First-principles data

With HSE03, we obtain for In3Ga2AlSb6 (space group Cm) a calculated lowest direct band-gap energy E_dir of 0.455 eV.

With PBE0@PBE, we obtain for an isolated sheet of Sn₂PtSSe₅ (+1.5% biaxial strain in its plane) a calculated lowest direct band-gap energy E_dir of 2.626 eV.

Calculations on SrFBr (space group P6₃/mmc) with HSE yield a calculated lowest direct band-gap energy E_dir of 6.311 eV.

With r²SCAN, we obtain for AlVC₂ (space group P6₃mc) a calculated lowest direct band-gap energy E_dir of 1.008 eV.

With r²SCAN, we obtain for SnSi₇ (space group P4̄3m) (+1% biaxial strain in the (001) plane) a calculated lowest direct band-gap energy E_dir of 0.329 eV.

With HSE, we obtain for beta-Si3N4 (space group P63/m) a calculated lowest direct band-gap energy E_dir of 5.966 eV. Measurements on Si3N4 (γ, spinel, Fd-3m) find a band gap of 5.05 eV (direct).

Calculations on TiSiO₄ (space group Cmmm) (+1% uniaxial strain along [001]) with PBE0 yield a calculated lowest direct band-gap energy E_dir of 3.353 eV.

With HSE06@PBE, we obtain for CaCdAsI (space group Pmm2) (+1% uniaxial strain along [001]) a calculated lowest direct band-gap energy E_dir of 2.036 eV.

Calculations on Ti₂N₂ClBr (space group Pmm2) with PBEsol+U yield a calculated lowest direct band-gap energy E_dir of 0.871 eV.

Calculations on Li2TaNbO6 (space group R-3) with GGA-PBEsol yield a calculated lowest direct band-gap energy E_dir of 2.972 eV.

With HSE, we obtain for MoSeTe (space group P6₃mc) a calculated lowest direct band-gap energy E_dir of 1.570 eV.

Calculations on CsK₂ScV₂O₈ (space group P3̄m1) with GGA-PBE yield a calculated lowest direct band-gap energy E_dir of 3.167 eV.

With r²SCAN+D3(BJ), we obtain for Al₃InSb₄ (space group P4̄3m) a calculated lowest direct band-gap energy E_dir of 1.201 eV.

With HSE, we obtain for c-BP a calculated lowest direct band-gap energy E_dir of 4.330 eV. In experiments on BP (F-43m), the smallest direct gap is 4.25 eV (film, photo- and electroreflectance).

With LAK, we obtain for GeSiS₄ (space group I4̄) (+3.6% uniaxial strain along [110]) a calculated lowest direct band-gap energy E_dir of 3.149 eV.

With GGA-PBEsol, we obtain for CdZn₅SeTe₅ (space group P3m1) (+2.4% biaxial strain in the (11-20) plane, other dimensions held) a calculated lowest direct band-gap energy E_dir of 0.262 eV.

With HSE, we obtain for an isolated sheet of Zr₂S₃Se a calculated lowest direct band-gap energy E_dir of 1.917 eV.

With r²SCAN+rVV10, we obtain for MgO (space group P42/mnm) a calculated lowest direct band-gap energy E_dir of 4.222 eV. As measured, MgO (rock-salt, Fm-3m) has a band gap of 8.0 eV (approximate value).

With revPBE+D3(BJ), we obtain for InAlPSb (space group Pmm2) (+2% biaxial strain in the (001) plane) a calculated lowest direct band-gap energy E_dir of 0.432 eV.

With HSE06@PBE, we obtain for Rb₂KAsF₆ (space group Fm3̄m) a calculated lowest direct band-gap energy E_dir of 5.979 eV.

With LAK, we obtain for defect chalcopyrite HgAl₂Te₄ a calculated lowest direct band-gap energy E_dir of 1.626 eV.

With HSE, we obtain for Ga2PAs (space group P-4m2) a calculated lowest direct band-gap energy E_dir of 1.703 eV. Experimentally, GaP0.5As0.5 (alloy, F-43m) has a smallest direct gap of 2.04 eV (polycrystal, 1e+17 carriers per cm³, 300 K, electroreflectance).

Calculations on 1T-HfS₂ (-3% biaxial strain in the (0001) plane) with HSE06@PBE yield a calculated lowest direct band-gap energy E_dir of 2.476 eV.

With LDA, we obtain for an isolated sheet of BiSbS₃ (+2.4% biaxial strain in its plane) a calculated lowest direct band-gap energy E_dir of 1.091 eV.

Calculations on SnMgO₂ (space group P4mm) (at 2 GPa) with PBE0@PBE yield a calculated lowest direct band-gap energy E_dir of 3.487 eV.

Calculations on InAl₂As₃ (space group P3m1) (-3% biaxial strain in the (0001) plane) with PBEsol0 yield a calculated lowest direct band-gap energy E_dir of 2.148 eV.

Calculations on Sc₄GeTe₇ (space group P3̄m1) with HSE yield a calculated lowest direct band-gap energy E_dir of 1.613 eV.

With HSE06@PBE, we obtain for YNbO4 (space group P21/c) (-1% biaxial strain in the (100) plane) a calculated lowest direct band-gap energy E_dir of 4.167 eV. Experimentally, unstrained YNbO4 (C2/c) has an optical gap of 4.3 eV (luminescence excitation spectrum).

Calculations on w-BN (space group P63mc) (+1.5% biaxial strain in the (10-10) plane, other dimensions held) with GW (G₀W₀@PBE) yield a calculated lowest direct band-gap energy E_dir of 10.03 eV. When BN (hexagonal (layered), P63/mmc) is measured, the smallest direct gap is 6.42 eV (film, 300 K, photocurrent excitation spectroscopy).

Calculations on defect chalcopyrite CdIn2Se4 (space group I-4) (+3.6% biaxial strain in the (100) plane) with PBE0 yield a calculated lowest direct band-gap energy E_dir of 2.169 eV. When unstrained CdIn2Se4 (β, I-4) is measured, the smallest direct gap is 1.49 eV (absorption edge).

Calculations on CaCdMo₂O₈ (space group I4̄) with GGA-PBE yield a calculated lowest direct band-gap energy E_dir of 2.747 eV.

With r²SCAN, we obtain for In₂BN₃ (space group P3m1) a calculated lowest direct band-gap energy E_dir of 0.513 eV.